First-principles data

W4S7Se in P3m1
functional: PBE0@PBE
theoretical E_gap: 1.9 eV

LaLuAl2O6 in I-42m
functional: r²SCAN0+D4
theoretical E_gap: 6.5 eV

Al3InAs4 in P-43m
functional: HSE06
theoretical E_gap: 1.9 eV

SnSi2Ge3 in I-4m2, +1.5% (001) biaxial strain, out-of-plane dimension fixed
functional: PBE0
theoretical E_gap: 1.4 eV

NaYbSe2 in R-3m, -3% uniaxial strain along [1-100], other dimensions held
functional: PBE
remark: doubtful; 4f levels left out
theoretical E_gap: 1.7 eV
measured: unstrained NaYbSe2 (R-3m): optical gap 1.9 eV (roughly, at an unstated temperature, by optical absorption)

InS, sheet, -2.4% uniaxial strain along a shortest lattice vector
functional: AM05
theoretical E_gap: 2.0 eV

Ba2TiSnO6 in Fm-3m
functional: PBEsol
theoretical E_gap: 3.1 eV

LaAs in Fm-3m, on the lattice of LaP
functional: HSEsol
theoretical E_gap: 0.0 eV

In2Ga2SSe3 in P3m1
functional: HSE06@PBE
theoretical E_gap: 1.2 eV

SnBi in I-4m2, +3.6% biaxial strain in the (100) plane
functional: PBE
theoretical E_gap: 0.0 eV

H4MgZnO4 in C2/m, +0.75% strain applied along the [010] axis
functional: PBE+D3(BJ)
theoretical E_gap: 3.0 eV

Cu2WS2Se2, two-dimensional (2D) nanosheet
functional: PBE
theoretical E_gap: 1.4 eV

Ge3Si3N8 in Imm2, +0.75% uniaxial strain along [100]
functional: PBE0@PBE
theoretical E_gap: 3.9 eV

CdHgSe2 in P-4m2
functional: LDA (VWN)
theoretical E_gap: 0.0 eV

Sn2S3Se in Cm
functional: GW (G₀W₀@PBE)
theoretical E_gap: 1.6 eV

W3Mo5 in C2
functional: LAK
theoretical E_gap: 0.0 eV

AlSb in F-43m, +3% biaxial strain in the (001) plane
functional: GW (G₀W₀@LDA)
theoretical E_gap: 1.1 eV
measured: unstrained AlSb (cubic, F-43m): band gap 1.62 eV (298 K)

MgSiS3, two-dimensional (2D) nanosheet
functional: PBEsol+SOC
theoretical E_gap: 0.0 eV

HfZrW2Nb2 in Imm2, in the unit cell of HfZrW2Mo2
functional: PBE
theoretical E_gap: 0.0 eV

TaSnPt2Te8 in P2/m
functional: PBEsol
theoretical E_gap: 0.0 eV

PtS2, sheet
functional: r2SCAN
theoretical E_gap: 2.0 eV

Ba3TiO5 in I4/mcm, -1% (110) biaxial strain
functional: PBE
theoretical E_gap: 2.8 eV

LiAlS2 in P3m1
functional: PBE0
theoretical E_gap: 3.3 eV

B2AsSb in P3m1
functional: HSE06@PBE
theoretical E_gap: 1.2 eV